crystal & symmetry & case & theory & remark & result & experimental value \\
\hline
NaScBi$_{2}$O$_{6}$ & #146 & (0001) biaxial strain, ε = -3% & r2SCAN+D3(BJ) & - & frequency of the lowest Γ-point optical mode (negative values denote imaginary frequencies) 112.3 cm^-1; mean high-frequency relative permittivity 5.569; polarization-averaged long-wavelength refractive index 2.360 & - \\
V4SiC2S & P-6m2 & - & r²SCAN & - & DOS near E$_{F}$ (about ±0.2 eV) 0.565 states/eV per atom & - \\
Rh$_{2}$AgCu$_{3}$ & #123 & - & r²SCAN & - & DOS near E$_{F}$ (about ±0.2 eV) 0.809 states/eV per atom; spin polarization ratio near the Fermi energy -45.02 %; max. atomic spin moment m$_{s}$ 0.702 μB; Drude plasma energy ħω_p averaged over directions 6.033 eV; Drude plasma frequency for light polarized in the basal plane 6.275 eV; bare c-axis plasma frequency ω$_{p}$,c 5.516 eV & - \\
Cd$_{2}$Sn$_{2}$AsSb$_{3}$ & #5 & under uniaxial strain of +3% in the [100] direction & B3LYP+SOC & - & atomic volume 35 Å³ per atom & - \\
LiYTeSe & #160 & - & LDA & without LO-TO splitting & maximum zone-center phonon frequency (no LO-TO splitting) 250 cm^-1 & - \\
KGeO6I & P312 & +2.4% uniaxial strain along [1-100], other dimensions held & r2SCAN+D3(BJ) & - & ε$_{s}$ 7 & - \\
In2TiF6 & C2/m & - & LDA & - & calculated energy gap 1.4 eV & - \\
Ga$_{4}$Sb$_{3}$As & #160 & - & r²SCAN & - & mass density 5.463 g/cm³; avg. NN distance r$_{NN}$ 2.577 Å; unit cell dimension a 4.261 Å; cell parameter along the c axis 41.72 Å; average Sb-site bond length (4 nearest neighbors) 2.632 Å & - \\
Sr$_{2}$YAgF$_{8}$ & #139 & - & r²SCAN & doubtful & direction-averaged hole mass m$_{h}$ (harmonic mean) 7.425 mₑ & - \\
cubic BaF2 & Fm-3m & +0.8% biaxial strain in the (110) plane & DD-PBE0 & - & calculated energy gap 11.4 eV & unstrained BaF2 (Fm-3m): band gap 10.6 eV \\
Mn$_{2}$P & #140 & shear strain of +3.6% between the [001] and [110] directions & GGA-PBEsol & - & frequency of the lowest Γ-point optical mode (negative values denote imaginary frequencies) 190.1 cm^-1 & - \\
Pb$_{3}$SnSTe$_{3}$ & #160 & under uniaxial strain of +1% in the [0001] direction & AM05 & - & atomic volume 31 Å³ per atom & - \\
Hg$_{3}$ZnSe$_{4}$ & #160 & (11$\bar{2}$0) biaxial strain, ε = -1% & Stillinger-Weber (force field) & - & strain energy 1.489 meV atom⁻¹; half-trace of the in-plane stress tensor (compression negative) -0.896 GPa & - \\
Zr6CuSi2 & P-62m & - & GGA-PBEsol & - & formation energy -0.5 eV atom⁻¹ & - \\
wurtzite CdTe & #186 & - & GGA-PBEsol & - & calculated E$_{g}$^dir 0.659 eV & CdTe (P63mc): band gap 1.47 eV (film, UV-Vis absorption) \\
YSc$_{5}$AlN$_{7}$ & #160 & under uniaxial strain of -2% in the [1$\bar{1}$00] direction & r²SCAN & - & strain energy 5.245 meV atom⁻¹; uniaxial stress (tension positive) -7.482 GPa & - \\